Computed values

Within MACE-MPA-0 (machine-learned potential), Al3 Co1 Cu3 (R3m) (+2.4% biaxial strain parallel to (0001)) is found to have an atomic volume of 13.4 Å³ per atom. Experiment gives Te (P3221) a volume of 33.99 Å³/atom (diffraction). tellurium-I was studied in r2SCAN+D3(BJ), where its atomic volume equals 33.8 Å³ per atom. Within PET-MAD-S 1.6 (machine-learned potential), As1 Ga4 In1 P4 (R3m) is found to have an atomic volume of 21.8 Å³ per atom. Within GGA-PBEsol, As5 Ga2 In4 Sb1 (C2) is found to have an atomic volume of 27.3 Å³ per atom. Within PET-MAD-S 1.6 (machine-learned potential), TiNb2TaC4 (P2/m) (+0.8% biaxial strain in the (010) plane) is found to have an atomic volume of 11.1 Å³ per atom. Within GGA-PBEsol, Al3 Ni5 (Cmmm) (-3% biaxial strain parallel to (001)) is found to have an atomic volume of 10.9 Å³ per atom. Hg2 S1 Se1 (P3m1) (+2.4% biaxial strain parallel to (0001)) was studied in r²SCAN, where its atomic volume equals 28.7 Å³ per atom. In the lab, unstrained InN (P63mc) shows a volume of 15.39 Å³/atom (diffraction). rocksalt indium(III) nitride (-2.25% biaxial strain parallel to (001)) was studied in GGA-PBE, where its atomic volume equals 12.9 Å³ per atom. Au1 Ge1 Mg2 (F4̄3m) was studied in rSCAN, where its atomic volume equals 18.7 Å³ per atom. In the lab, RbSnI3 (Pnma) shows a volume of 41.84 Å³/atom (diffraction). Within GGA-PBE, cubic perovskite rubidium tin iodide is found to have an atomic volume of 49.6 Å³ per atom. Within LDA, Al3 Ga3 N4 Sb2 (P3m1) is found to have an atomic volume of 14.9 Å³ per atom. Al1 As2 Bi2 Ga3 (Cm) was studied in GGA-PBE, where its atomic volume equals 28.3 Å³ per atom. Al2 As3 In4 P3 (Pmm2) (-2% biaxial strain parallel to (001)) was studied in GGA-PBEsol, where its atomic volume equals 24.4 Å³ per atom. Within revTPSS, CsGeClI2 (Pmmm) is found to have an atomic volume of 38.1 Å³ per atom. Al2 S1 Se1 (R3m) was studied in LDA, where its atomic volume equals 22.4 Å³ per atom. Experimentally, Ge1 Hf1 O4 (I41/a) has a volume of 10.34 Å³/atom (diffraction). Within SevenNet-0+D3(BJ) (machine-learned potential), Ge1 Hf1 O4 (P6₃mc) is found to have an atomic volume of 25.5 Å³ per atom. As2 Au1 Ba1 In1 (P3m1) (uniaxial [0001] strain of -3%) was studied in optB88-vdW, where its atomic volume equals 28.5 Å³ per atom. When Cu1 La1 S2 (P21/c) at ambient pressure is measured, the volume is 20.86 Å³/atom (diffraction). Within GGA-PBEsol, Cu1 La1 S2 (P2₁/c) (external pressure of 4 GPa) is found to have an atomic volume of 18.9 Å³ per atom. Within PET-MAD-S 1.6 (machine-learned potential), Cd2SeTe (R-3m) is found to have an atomic volume of 25.5 Å³ per atom. Within PET-OMat-S (machine-learned potential), Ge2 Pb3 Se5 (R3̄m) (external pressure of 0.5 GPa) is found to have an atomic volume of 26.7 Å³ per atom. Within LDA, Br2 H1 Mg1 Rb1 (Pmmm) is found to have an atomic volume of 23.1 Å³ per atom. Within GGA-PBEsol, C2 Cr1 Ti1 (R3̄m) (+0.8% biaxial strain parallel to (112̄0)) is found to have an atomic volume of 9.0 Å³ per atom. Within r²SCAN, Hf1 Mo2 N4 W1 (C2/m) (+2% biaxial strain parallel to (001)) is found to have an atomic volume of 10.8 Å³ per atom. lithium indium oxide (P6₃/mmc) was studied in GGA-PBEsol, where its atomic volume equals 13.5 Å³ per atom.